Calculated properties

Task: estimate the PBE+D3(BJ) result for VPtSSe₃ [P3m1] (-1.5% (0001) biaxial strain).
Answer: calculated band gap 0.00 eV

Task: estimate the HSE06@PBE result for α-cristobalite germanium(IV) oxide [P4₁2₁2] (-0.8% (110) biaxial strain).
Answer: calculated band gap 5.30 eV
As measured, unstrained GeO2 (rutile, P42/mnm) has a band gap of 4.68 eV (10 K, optical absorption).

Q: What does HSE06@PBE give for Pb₂ZrHfO₆ [Pmm2] (-2% (001) biaxial strain)?
A: The calculated band gap is 3.22 eV.

Q: What does GW (G₀W₀@PBE) give for Sc₂S₂Se [I4̄m2] (pressurized to 3 GPa) (remark: doubtful: the step to a band edge, which was taken from another method's bands, may not hold here)?
A: The calculated band gap is 1.40 eV.